First-principles data

| Crystal | Space group | System | Method | Remark | Result | experiment |
|---|---|---|---|---|---|---|
| CsF<sub>8</sub>Re | No. 129 | Rb incorporated on the Cs sublattice (Rb<sub>Cs</sub>), 1 in 4 | HSE | - | calculated largest gap near E<sub>F</sub> 3.803 eV; calculated energy separation between the highest filled and lowest empty states 3.803 eV | - |
| KLaTi2O6 | Imm2 | neutral K-on-La antisite, 40-atom cell | HISS | - | calculated largest gap near E<sub>F</sub> 3.459 eV; calculated energy separation between the highest filled and lowest empty states 0.000 eV; total spin magnetic moment of the cell 2 Bohr magnetons; highest spin moment of any atom 0.188 Bohr magnetons | - |
| HgMg<sub>2</sub>Se<sub>4</sub>Zn | No. 121 | Sb incorporated on the Mg sublattice (Sb<sub>Mg</sub>), 1 in 8 | r²SCAN | - | calculated largest gap near E<sub>F</sub> 0.648 eV; calculated energy separation between the highest filled and lowest empty states 0.000 eV | - |
| S<sub>3</sub>Zr | No. 11 | Co incorporated on the S sublattice (Co<sub>S</sub>) (site 1 of 3), 1 in 24 | rVV10 | - | calculated largest gap near E<sub>F</sub> 0.304 eV; calculated energy separation between the highest filled and lowest empty states 0.121 eV | undoped S3Zr (monoclinic, P21/m): optical gap = 2.17 eV (single crystal, optical transmission) |
| Mo2RuSe4 | P-1 | W substituting for Mo (site 1 of 2), 1 in 8 | HSE | - | calculated largest gap near E<sub>F</sub> 0.970 eV; calculated energy separation between the highest filled and lowest empty states 0.970 eV | undoped Mo2RuSe4 (Chevrel phase, R-3): band gap = 1.3 eV |
| Cd2SnSe4 | I-4 | V substituting for Sn, 1 in 5 | HSE | doubtful | calculated largest gap near E<sub>F</sub> 1.671 eV | - |
| Al<sub>4</sub>As<sub>7</sub>In<sub>4</sub>P | No. 160 | - | LDA | - | calculated largest gap near E<sub>F</sub> 0.345 eV; calculated energy separation between the highest filled and lowest empty states 0.345 eV | - |
| Cd<sub>4</sub>S<sub>3</sub>Se<sub>2</sub>Zn | No. 8 | neutral vacant Se site (Va<sub>Se</sub>) (next to 4 Cd), 30-atom cell | HSE | - | calculated largest gap near E<sub>F</sub> 2.261 eV; calculated energy separation between the highest filled and lowest empty states 2.261 eV | - |
| Ge<sub>3</sub>N<sub>8</sub>Si<sub>3</sub> | No. 174 | - | GW (G0W0 from r2SCAN) | - | calculated largest gap near E<sub>F</sub> 5.264 eV; calculated energy separation between the highest filled and lowest empty states 5.264 eV | - |
| MoSTe | - | 2D sheet | HSE | - | calculated largest gap near E<sub>F</sub> 1.635 eV; calculated energy separation between the highest filled and lowest empty states 1.635 eV | - |
| AgNaSe<sub>4</sub>Y<sub>2</sub> | No. 10 | - | LDA | - | calculated largest gap near E<sub>F</sub> 1.466 eV; calculated energy separation between the highest filled and lowest empty states 1.466 eV | - |
| NbS<sub>3</sub>-I | No. 2 | - | HSE | - | calculated largest gap near E<sub>F</sub> 1.090 eV; calculated energy separation between the highest filled and lowest empty states 1.090 eV | band gap = 1.0 eV (photoconduction edge) |
| KLaNaO<sub>5</sub>Ta | No. 129 | Ti incorporated on the Ta sublattice (Ti<sub>Ta</sub>), 1 in 4 | HSE | - | calculated largest gap near E<sub>F</sub> 3.860 eV; calculated energy separation between the highest filled and lowest empty states 0.919 eV; total spin magnetic moment of the cell 1 Bohr magnetons; highest spin moment of any atom 0.246 Bohr magnetons | - |
| A-type O<sub>3</sub>Y<sub>2</sub> | No. 164 | H incorporated on the O sublattice (H<sub>O</sub>) (6-fold site), 11.1% H | r²SCAN | - | calculated largest gap near E<sub>F</sub> 4.095 eV; calculated energy separation between the highest filled and lowest empty states 0.000 eV | undoped O3Y2 (Ia-3): band gap = 5.6 eV (approximate) |
| AlGa<sub>3</sub>P<sub>4</sub> | No. 2 | - | r²SCAN | - | calculated largest gap near E<sub>F</sub> 0.916 eV; calculated energy separation between the highest filled and lowest empty states 0.916 eV | - |
| wolframite-type MoO<sub>4</sub>Zn | - | Se incorporated on the O sublattice (Se<sub>O</sub>) (3-fold site), 1 in 32 | GGA-PBEsol | doubtful: the cell isn't fully relaxed | calculated largest gap near E<sub>F</sub> 1.012 eV; calculated energy separation between the highest filled and lowest empty states 1.012 eV | undoped MoO4Zn (P2/c): band gap = 3.17 eV (powder, diffuse reflectance) |
| Cs<sub>2</sub>LiSb | No. 63 | Se incorporated on the Sb sublattice (Se<sub>Sb</sub>), 1 in 8 | SCAN+rVV10 | - | calculated largest gap near E<sub>F</sub> 1.085 eV; calculated energy separation between the highest filled and lowest empty states 0.000 eV | - |
| Bi<sub>2</sub>Mg<sub>2</sub>Sr | No. 2 | Ca incorporated on the Sr sublattice (Ca<sub>Sr</sub>), 1 in 5 | DD-r2SCANH | - | calculated largest gap near E<sub>F</sub> 0.711 eV; calculated energy separation between the highest filled and lowest empty states 0.711 eV | - |
| SrB2C2 | I4/mcm | Ga substituting for B, 1 in 16 | HSE | - | calculated largest gap near E<sub>F</sub> 0.795 eV; calculated energy separation between the highest filled and lowest empty states 0.795 eV | - |
| MgS<sub>2</sub>Zn | No. 33 | - | GW (G0W0 from r2SCAN) | - | calculated largest gap near E<sub>F</sub> 4.519 eV; calculated energy separation between the highest filled and lowest empty states 4.519 eV | - |
| F<sub>5</sub>KN<sub>2</sub>O<sub>2</sub>S | No. 11 | - | DD-RSH-CAM | - | calculated largest gap near E<sub>F</sub> 9.103 eV; calculated energy separation between the highest filled and lowest empty states 9.103 eV | - |
| Y3Sc2InN6 | P2/m | neutral Sc-on-Y antisite (site 2 of 2), 24-atom cell | sX-LDA | - | calculated largest gap near E<sub>F</sub> 1.199 eV; calculated energy separation between the highest filled and lowest empty states 1.199 eV | - |
| Pb<sub>6</sub>SSe<sub>2</sub>Te<sub>3</sub> | No. 156 | - | r2SCANh | - | calculated largest gap near E<sub>F</sub> 1.057 eV; calculated energy separation between the highest filled and lowest empty states 1.057 eV | - |
| F<sub>6</sub>LiRbSn | No. 149 | neutral vacant F site (Va<sub>F</sub>), 27-atom cell | HSE | - | calculated largest gap near E<sub>F</sub> 4.075 eV; calculated energy separation between the highest filled and lowest empty states 2.094 eV; total spin magnetic moment of the cell 1 Bohr magnetons | - |
| Br<sub>3</sub>FrSn | No. 221 | - | HSE | - | calculated largest gap near E<sub>F</sub> 1.196 eV; calculated energy separation between the highest filled and lowest empty states 1.196 eV | - |
| GePdS<sub>3</sub> | No. 12 | Pt incorporated on the Pd sublattice (Pt<sub>Pd</sub>), 16.7% Pt | HISS+SOC | - | calculated largest gap near E<sub>F</sub> 2.745 eV; calculated energy separation between the highest filled and lowest empty states 2.745 eV | - |
| hexagonal GaS | - | Na incorporated on the Ga sublattice (Na<sub>Ga</sub>), 1 in 16 | GW (G0W0 from r2SCAN) | - | calculated largest gap near E<sub>F</sub> 1.338 eV; calculated energy separation between the highest filled and lowest empty states 1.338 eV | undoped GaS (P63/mmc): band gap = 2.55 eV (derivative of transmittance and reflectance spectra) |
| ClCoHO | No. 186 | Fe incorporated on the Co sublattice (Fe<sub>Co</sub>), 25% Fe | HSE | doubtful: the run may have ended in a false, metastable or unconverged electronic or spin state | calculated largest gap near E<sub>F</sub> 2.213 eV; calculated energy separation between the highest filled and lowest empty states 0.000 eV | - |
| Ca<sub>3</sub>MgO<sub>4</sub> | No. 47 | - | HSE | - | calculated largest gap near E<sub>F</sub> 5.626 eV; calculated energy separation between the highest filled and lowest empty states 5.626 eV | - |
| In<sub>2</sub>O<sub>7</sub>Si<sub>2</sub> | No. 12 | S incorporated on the O sublattice (S<sub>O</sub>) (site 3 of 3), 1 in 28 | HISS | doubtful: the cell isn't fully relaxed | calculated largest gap near E<sub>F</sub> 4.700 eV; calculated energy separation between the highest filled and lowest empty states 4.700 eV | - |
| Cs3PS3 | R3m | neutral S vacancy, 28-atom cell | SG4 | doubtful | calculated largest gap near E<sub>F</sub> 1.155 eV | - |
| Cs3K2AuAs2 | R-3m | neutral Ar interstitial, 32-atom cell | HSE | - | calculated largest gap near E<sub>F</sub> 1.379 eV; calculated energy separation between the highest filled and lowest empty states 1.379 eV | - |